{"compound": "cubic PbPd7", "space_group": "No. 225", "method": "PET-OMat-S (machine-learned potential)", "arithmetic mean of the Voigt and Reuss shear moduli [GPa]": 33.24, "modulus of elasticity (Hill average) [GPa]": 92.51, "elastic modulus C11 [GPa]": 162.2, "elastic modulus C12 [GPa]": 132.0, "elastic modulus C44 [GPa]": 56.05, "νH": 0.392}
{"compound": "cubic Pd6Zn2B", "space_group": "No. 225", "system": "on the lattice of Mg2Pd6B", "method": "HSE03", "DOS within ~0.2 eV of EF [states/eV per atom]": 0.216}
{"compound": "ScFe6Ge4", "space_group": "R-3m", "system": "spins parallel", "method": "DFT-PBEsol", "net magnetic moment μ [μB/atom]": 0.9}
{"compound": "tetragonal Fe4W", "space_group": "No. 87", "method": "PET-OMat-S (machine-learned potential)", "arithmetic mean of the Voigt and Reuss shear moduli [GPa]": 79.46, "modulus of elasticity (Hill average) [GPa]": 200.6, "elastic modulus C11 [GPa]": 219.3, "elastic modulus C12 [GPa]": 82.35, "elastic modulus C13 [GPa]": 117.7, "elastic modulus C33 [GPa]": 191.3}
{"compound": "orthorhombic Pd5Mn", "space_group": "No. 38", "method": "DFT-PBEsol", "longest Pd–X distance (X = first-shell neighbor) [Å]": 2.744}
{"compound": "Ge2Mg2STe3", "space_group": "P4/mmm", "method": "SevenNet-0 (machine-learned potential)", "volume [Å³ per atom]": 25}
{"compound": "MnPtCoAl", "space_group": "F-43m", "method": "DFT-HSE06", "wavenumber of the lowest-lying optical phonon at the Brillouin zone centre (negative if imaginary) [1/cm]": 174.0}
{"compound": "monoclinic Ru2FeCrTa2", "space_group": "No. 12", "system": "+4.5% uniaxial strain along [100]", "method": "r2SCAN+SOC", "remark": "doubtful", "net magnetic moment μ [μB/atom]": 0.5}
{"compound": "MoCr5AlGa", "space_group": "Pmm2", "system": "+1.2% biaxial strain in the (001) plane", "method": "DFT-r2SCAN", "DOS within ~0.2 eV of EF [states/eV per atom]": 0.646, "E_strained − E_unstrained [meV/atom]": 4.839, "mean in-plane stress σ∥ (positive = tensile) [GPa]": 5.289}
{"compound": "orthorhombic Re5WNb2", "space_group": "No. 44", "method": "DFT-r2SCAN", "DOS within ~0.2 eV of EF [states/eV per atom]": 0.789}
{"compound": "PbZnSe2", "space_group": "P4/mmm", "method": "DFT-HSE06", "remark": "doubtful: it includes the strain energy of another functional's geometry", "ΔHf [eV per atom]": -0.4}
{"compound": "trigonal CrMo2TiN4", "space_group": "No. 156", "method": "MACE-MPA-0 (machine-learned potential)", "remark": "without LO-TO splitting", "maximum zone-center phonon frequency (no LO-TO splitting) [1/cm]": 567}
{"compound": "monoclinic Pb2SiGe2", "space_group": "No. 8", "system": "+2% uniaxial strain along [100]", "method": "DFT-r2SCAN", "E_strained − E_unstrained [meV/atom]": 2.540, "stress along the uniaxial loading direction (positive for tension) [GPa]": 1.476}
{"compound": "Ti2SiMoC4", "space_group": "P3m1", "method": "MACE-MPA-0 (machine-learned potential)", "wavenumber of the lowest-lying optical phonon at the Brillouin zone centre (negative if imaginary) [1/cm]": 75.98}
{"compound": "orthorhombic Ni5Si", "space_group": "No. 59", "system": "spins ferromagnetic", "method": "DFT-HSE06", "remark": "doubtful: it includes the strain energy of another functional's geometry", "ΔHf [eV per atom]": -0.3}
{"compound": "trigonal Zn2Mg2S3Se", "space_group": "No. 156", "method": "GLLB-SC", "theoretical electronic band gap [eV]": 3.3}
{"compound": "trigonal Ga2In4Se5S", "space_group": "No. 156", "system": "at 8 GPa", "method": "PET-OMat-S+D3(BJ) (machine-learned potential)", "volume [Å³ per atom]": 23}
{"compound": "cubic CdMgRb2F6", "space_group": "No. 225", "system": "+1% biaxial strain in the (001) plane", "method": "DFT-HSE06", "electron effective mass m* [m₀]": 0.53}
{"compound": "rhombohedral Al2Sc2YN5", "space_group": "No. 160", "method": "WC", "remark": "doubtful: it includes the strain energy of another functional's geometry", "ΔHf [eV per atom]": -1.6}
{"compound": "orthorhombic Al2Cr3B2", "space_group": "No. 65", "system": "+2% biaxial strain in the (001) plane, other dimensions held", "method": "PBEsol+DMFT", "remark": "not the ground state", "max. long-lived d moment (PM state) [μ_B]": 2.691, "instantaneous d-shell moment (maximum over sites) [μ_B]": 3.123}
{"compound": "tetragonal elemental fluorine", "space_group": "No. 87", "system": "at 8 GPa", "method": "PET-OMat-S+D3(BJ) (machine-learned potential)", "volume [Å³ per atom]": 11}
{"compound": "monoclinic SbB3P3As", "space_group": "No. 8", "method": "DFT-r2SCAN", "DOS within ~0.2 eV of EF [states/eV per atom]": 0.152}
{"compound": "rhombohedral SnCu4Mn", "space_group": "No. 160", "method": "DFT-r2SCAN", "ΔHf [eV per atom]": 0.0}
{"compound": "tetragonal SnCa2GeO6", "space_group": "No. 87", "system": "on the lattice of Ca2TiGeO6", "method": "GW (G₀W₀@PBEsol)", "absorption edge at α = 10 μm⁻¹ [eV]": 6.070, "optical reflectivity at a wavelength of 589 nm [%]": 9.157, "refractive index at 589 nm": 1.868, "optical extinction coefficient at a wavelength of 589 nm": 0.000, "refractive index at 193 nm": 2.159, "optical extinction coefficient at a wavelength of 193 nm": 0.200}
{"compound": "trigonal WSSe", "space_group": "No. 156", "system": "-0.75% biaxial strain in the (0001) plane", "method": "optB88-vdW", "theoretical minimum direct energy gap [eV]": 1.058, "observed": "WSSe (alloy, P63/mmc): optical gap 1.77 eV (1 layer, micro-photoluminescence peak)"}
{"compound": "tetragonal Ru3WNbTa", "space_group": "No. 99", "method": "PBEsol+DMFT", "max. long-lived d moment (PM state) [μ_B]": 0.119, "instantaneous d-shell moment (maximum over sites) [μ_B]": 1.729, "quasiparticle mass renormalization": 1.101}
{"compound": "Cu2ZnGeS4", "space_group": "Ama2", "system": "-1% biaxial strain in the (001) plane", "method": "DFT-PBEsol", "volume [Å³ per atom]": 18}
{"compound": "tetragonal Cu7VGe2", "space_group": "No. 139", "method": "MACE-MPA-0 (machine-learned potential)", "volume [Å³ per atom]": 14}
{"compound": "trigonal AlNiRh", "space_group": "No. 156", "method": "DFT-PBEsol", "wavenumber of the lowest-lying optical phonon at the Brillouin zone centre (negative if imaginary) [1/cm]": 75.05}
{"compound": "cubic Sr3GeS", "space_group": "No. 221", "method": "MACE-MPA-0 (machine-learned potential)", "longitudinal wave velocity of the polycrystalline aggregate [km s⁻¹]": 3.529, "polycrystalline transverse sound velocity [km s⁻¹]": 2.144, "θD from the mean sound velocity [K]": 214.1}
{"compound": "tetragonal GaInCu4Fe2", "space_group": "No. 123", "method": "DFT-PBEsol", "DOS within ~0.2 eV of EF [states/eV per atom]": 0.883, "spin polarisation near the Fermi level [%]": -63.04, "maximum atom-resolved spin moment [μ_B]": 2.462, "magnetocrystalline anisotropy energy (positive for an easy axis) [meV/atom]": 0.023, "MCA energy density (+ easy axis, − easy plane) [MJ/m³]": 0.291, "orbital magnetic moment of the most magnetic element [μ_B]": 0.067}
{"compound": "tetragonal Ni2MoCrTi4", "space_group": "No. 123", "method": "DFT-PBEsol", "volume [Å³ per atom]": 14}